At the DFT-HSE06 level, InAgZr in F$\bar{4}$3m, No. 216 shows a calculated minimum vertical gap between the valence and conduction bands of 0.26 eV.
According to DFT-HSE06, Ca3N2 in R-3c has a calculated minimum vertical gap between the valence and conduction bands of 1.83 eV. In experiments on Ca3N2 (α, anti-bixbyite, Ia-3), the band gap is 1.55 eV.
At the DFT-HSE06 level, Li$_{3}$BP$_{2}$O$_{8}$ in P$\bar{1}$, No. 2 shows a calculated minimum vertical gap between the valence and conduction bands of 8.28 eV.
According to DFT-HSE06, LaPS in Pnma, No. 62 has a calculated minimum vertical gap between the valence and conduction bands of 1.30 eV and a calculated E$_{g}$ (with SOC) of 0.74 eV.
According to DFT-HSE06, SiSeS in P21/c has a calculated minimum vertical gap between the valence and conduction bands of 3.72 eV.
At the DFT-HSE06 level, W$_{2}$SrO$_{6}$ in C2/m, No. 12 shows a calculated minimum vertical gap between the valence and conduction bands of 2.61 eV.
At the DFT-HSE06 level, strontium tellurite in P2$_{1}$/m, No. 11 shows a calculated minimum vertical gap between the valence and conduction bands of 3.11 eV.
At the HSE06+D3 level, Fe$_{2}$Sr$_{3}$O$_{5}$Br$_{2}$ in I4/mmm, No. 139 shows a calculated minimum vertical gap between the valence and conduction bands of 3.72 eV, a ρ of 5.31 g/cm3 and an energy above the convex hull of competing phases of -20 meV atom⁻¹.
At the DFT-HSE06 level, F6 K1 Rb2 Sb1 in Fm3̄m, no. 225 shows a calculated minimum vertical gap between the valence and conduction bands of 5.24 eV.
According to HSEsol, marcasite ruthenium diphosphide has a calculated minimum vertical gap between the valence and conduction bands of 1.81 eV, a calculated E$_{g}$ (with SOC) of 1.02 eV, a ρ of 6.43 g/cm3 and an energy above the convex hull of competing phases of -91 meV atom⁻¹. Measurements on it find an optical gap of 0.8 eV (single crystal, 298 K, contains 0.85 wt% Sn from flux, optical absorption edge) and a density of 6.26 g/cm³ (loellingite, 298 K).
At the DFT-HSE06 level, CaLiI$_{3}$ in R$\bar{3}$, No. 148 shows a calculated minimum vertical gap between the valence and conduction bands of 5.13 eV.
At the DFT-HSE06 level, Sr5Ta4O15 in P-3m1 shows a calculated minimum vertical gap between the valence and conduction bands of 4.61 eV, a ρ of 7.27 g/cm3 and an energy above the convex hull of competing phases of 15 meV atom⁻¹. When it is measured, the band gap is 4.51 eV (powder, optical absorption).
According to DFT-HSE06, MgCaBaP$_{2}$ in Cmc2$_{1}$, No. 36 has a calculated minimum vertical gap between the valence and conduction bands of 1.59 eV.
According to DFT-HSE06, RbHCl$_{2}$ in I4/mcm, No. 140 has a calculated minimum vertical gap between the valence and conduction bands of 6.74 eV.
At the DFT-HSE06 level, aluminum antimonide shows a calculated minimum vertical gap between the valence and conduction bands of 2.31 eV and a calculated E$_{g}$ (with SOC) of 1.54 eV. In experiments on AlSb (F-43m), the smallest direct gap is 2.4 eV (zincblende) and the band gap is 1.63 eV (300 K).
At the DFT-HSE06 level, Ta$_{2}$BaK$_{2}$O$_{7}$ in I4/mmm, No. 139 shows a calculated minimum vertical gap between the valence and conduction bands of 3.93 eV.